Calculations on Bi1 Mg1 Rb1 [P4/nmm, #129] (-1.5% biaxial strain in the (110) plane) with HSE06 yield a theoretical energy gap of 0.94 eV.
With WC, we obtain for O4 Pb3 Sr1 [Pm-3m, #221] a theoretical energy gap of 0.00 eV.
Measurements on Bi1.5In0.5Se3 (alloy, R-3m) find a band gap of 0.6 eV (film, optical). Calculations on Bi3InSe6 [R3m] with optB88-vdW yield a theoretical energy gap of 0.44 eV.
With HSE06, we obtain for Ba1 I1 S1 [Immm, #71] a theoretical energy gap of 3.31 eV.
Experiment gives TiAl (phase not stated) a band gap of 0 eV (metallic, no gap). Calculations on TiAl (titanium aluminide) [Cm, #8] with AM05 yield a theoretical energy gap of 0.00 eV.
Calculations on Cu4 Ga1 Zr1 [F-43m, #216] with r2SCAN yield a theoretical energy gap of 0.00 eV.
Calculations on Co1 Fe1 Ge2 Sc1 [I-4m2, #119] with rMS-RPBEl yield a theoretical energy gap of 0.00 eV.
With MN12-L, we obtain for Ag2 La1 Pd1 [R3m, #160] (on the lattice of LaPdCu2) a theoretical energy gap of 0.00 eV.
Calculations on ZrAuIn [F-43m] (on the lattice of TiAuIn) with GW (G0W0 from r²SCAN) yield a theoretical energy gap of 0.74 eV.
With HSE06, we obtain for Mo3 N2 [R-3c, #167] a theoretical energy gap of 0.00 eV.
Experiment gives RuAl (Pm-3m) a band gap of 0 eV (metallic, no gap). With r²SCAN+SOC, we obtain for CsCl-type ruthenium aluminide a theoretical energy gap of 0.00 eV.
Calculations on ordered In0.5Ga0.5P0.25As0.75 [P3m1, #156] with HISS+SOC yield a theoretical energy gap of 0.78 eV.
Experiment gives unstrained TaV2 (C-15, Fd-3m) a band gap of 0 eV (a metal, no gap). With HSE06, we obtain for C15 TaV2 [Fd-3m] (+0.8% biaxial strain in the (111) plane) a theoretical energy gap of 0.00 eV.
With AM05, we obtain for Cu1 V2 Zn1 [P4mm, #99] (on the lattice of V2AuCu) a theoretical energy gap of 0.00 eV.
With PBE0-1/3, we obtain for Hf1 Hg1 N2 [R-3m, #166] a theoretical energy gap of 2.85 eV.
With OFR2, we obtain for Al2 Ta1 W3 [P4/mmm, #123] a theoretical energy gap of 0.00 eV.